According to r²SCAN+D3(BJ), C16H10HgN4S4 in C2 (at 3 GPa) has a volume of 10.5 Å^3/atom. Experimentally, C16H10HgN4S4 (C2) at ambient pressure has a volume of 12.51 Å³/atom (105 K, diffraction).

According to HSE06+D3, orthorhombic yttrium chloride (YCl3) in Pmmn has a volume of 29.0 Å^3/atom. Experimentally, YCl3 (C2/m) has a volume of 31.05 Å³/atom (diffraction).

At the r²SCAN+D3(BJ) level, orthorhombic ordered NbW0.5Mo0.5Se4 in Pmm2 shows a volume of 21.3 Å^3/atom.

According to PET-OMat-S (machine-learned potential), monoclinic ordered FeTe0.5Se0.5S in Pm (under 4 GPa) has a volume of 16.1 Å^3/atom.

According to MACE-MPA-0 (machine-learned potential), cubic strontium indium oxide (Sr6In2O) in Fm-3m (+1% [111] uniaxial strain) has a volume of 34.2 Å^3/atom.

According to MACE-MPA-0 (machine-learned potential), Ti2MnPt2CuMg2 in P-4m2 has a volume of 15.3 Å^3/atom.

At the HSE06 level, trigonal RhC6N6H3 in P-31m (under biaxial strain of -2.4% in the (0001) plane) shows a volume of 13.5 Å^3/atom.

At the r2SCAN level, monoclinic bismuth oxide (BiO2) in C2/c (under biaxial strain of -1.5% in the (100) plane) shows a volume of 14.0 Å^3/atom. Experimentally, unstrained BiO2 (C2/c) has a volume of 13.98 Å³/atom (diffraction).

According to MACE-MPA-0 (machine-learned potential), monoclinic magnesium mercury zinc sulfide (Mg2Hg2Zn3S7) in Cm has a volume of 22.9 Å^3/atom.

According to HSE06, Sr2AlNbO6 in P4/mmm has a volume of 12.0 Å^3/atom.

At the r2SCAN level, tetragonal Fe7Al intermetallic in I4/mmm (under biaxial strain of +2.4% in the (001) plane) shows a volume of 12.1 Å^3/atom.

According to r²SCAN+D3(BJ), TaNbS4 in R3m has a volume of 19.2 Å^3/atom.